Crystal; Space group; Case; Method; Remark; Result; measured
211 MAX phase Ta₂AlC; -; -; r²SCAN; -; "lattice parameter along the a axis 3.0756 Å; lattice parameter c 13.9304 Å"; a = 3.075, c = 13.83 Å
4H-SiC; P63mc; interstitial H, 4H polytype, charge +1, atom: Si with 4 C at 1.86 to 1.96 Å, 3.0 Å from the defect; r2SCAN ΔSCF; "such values missed their lab check; the frozen core may make Si's shifts 10 to 20% too large"; "Si 2p core-level shift relative to the same site in the perfect crystal 1.01 eV; Si 2p binding energy minus its site-averaged value in the defect-free lattice 1.00 eV; Si 2p initial-state CLS vs. the equivalent site in defect-free bulk 1.01 eV; final-state contribution to the Si 2p core-level shift relative to the same site in the perfect crystal 0.00 eV"; -
a-InGaZnO₄ cooled at a rate of 3 × 10¹² K/s; -; "Ga atom (with a share of the trapped electrons; neighbours O at 1.85, 1.89 and 1.91 Å; nearest metal Ga at 2.57 Å; 1.72 Å from the defect) at an O vacancy (charge 0; the missing O was bonded to 1 In and 2 Ga; nearest metals Ga at 1.5 Å, Ga at 1.7 Å, In at 2.4 Å, In at 3.2 Å and Ga at 3.6 Å)"; r²SCAN; a learned potential made the glass; change in s-orbital occupation in the atomic sphere relative to the same atom in the defect-free structure 0.06; -
Cu₂O(100) with 5.6 bridging OH/nm² (model of native copper oxide); -; "reaction O-H* + Ru(tmm)(CO)3 → O-Ru(CO)3(tmm·H)* (Ru(tmm)(CO)3 = tricarbonyl(trimethylenemethane)ruthenium) at a full inhibitor layer of bis(dimethylamino)dimethylsilane (bound by SiMe2(NMe2)2 + H* → SiC4H12N* + C2H7N; 1.4 per nm²), surface cell area 1.43 nm², p = 10 Pa"; transition-state theory on HSE06-D3(BJ)//r2SCAN+rVV10; "not checked against measurements; with estimated vibrations"; log10 of the rate constant from the adsorbed state in s⁻¹ at 250 °C -2.8; -